DFT results

We ran WC on cobalt indium germanide (CoInGe) in P4/nmm, No. 129 and found that its net magnetization is 0.18 μ_B/atom.
We ran HISS on potassium bismuth fluoride (KBiF6) in R-3, No. 148 and found that its computed energy band gap is 6.75 eV.
We ran PET-OMAD-S (machine-learned potential) on CsRb3Mg2Sn2 intermetallic in Pm, No. 6 and found that its average volume per atom is 42.5 A^3/atom.
When manganese scandium antimonide (MnScSb2) in P-3m1, No. 164 is calculated with r2SCAN meta-GGA, the density is 6.003 g/cc, the mean distance to the closest neighbouring atom is 2.840 Å, the cell parameter a is 4.083 Å, the c-axis lattice parameter is 6.578 Å and the ⟨d_NN⟩ (Sc site, 8-fold coordination) is 3.034 Å.
When Bi2CuKRb2Cs2 in R-3m, No. 166 is calculated with DFT (PBEsol), the formation enthalpy is -0.29 eV/atom.
When CuNCO in P21/m, No. 11 (+0.75% biaxial strain in the (001) plane) is calculated with DFT-LDA, the computed direct gap E_g,dir is 3.202 eV.
We ran DFT (PBEsol) on MnFe6Pd intermetallic in Pmm2, No. 25 and found that its average volume per atom is 11.6 A^3/atom.
When hafnium telluride (Hf5Te4) in I4/m, No. 87 (+4.5% shear strain between [001] and [100]) is calculated with r2SCAN meta-GGA, the computed energy band gap is 0.00 eV.
When HfIr7 in Fm-3m is calculated with DFT (PBEsol), the incompressibility is 345 GPa.
We ran EAM (force field) on L12-ordered PtFe3 and found that its average volume per atom is 11.9 A^3/atom. When it is measured, the volume is 14.49 Å³/atom (diffraction).
When Cr2Rh3 intermetallic in I4/mmm, No. 139 (+4.5% shear strain between [110] and [001]) is calculated with OFR2, the mean density of states in a window of roughly ±0.2 eV centred on E_F is 0.987 states/eV per atom.
We ran HSE06 hybrid DFT on Y5CSe4 in I4/m, No. 87 and found that its computed energy band gap is 0.00 eV.
We ran r2SCAN meta-GGA on magnesium lead tin telluride (MgPb2SnTe4) in P2/m, No. 10 (remark: doubtful) and found that its electron effective mass m* is 0.23 m_0.
We ran rev-vdW-DF2 on Ta2SnS2Se4 in P3m1, No. 156 and found that its formation enthalpy is -0.60 eV/atom.
When Ti4TaC5 in I4/m (at 15 GPa) is calculated with HSE06 hybrid DFT, the average volume per atom is 9.7 A^3/atom.
When ZnZr3C2 in P63/mmc is calculated with DFT (PBEsol), the average volume per atom is 15.3 A^3/atom.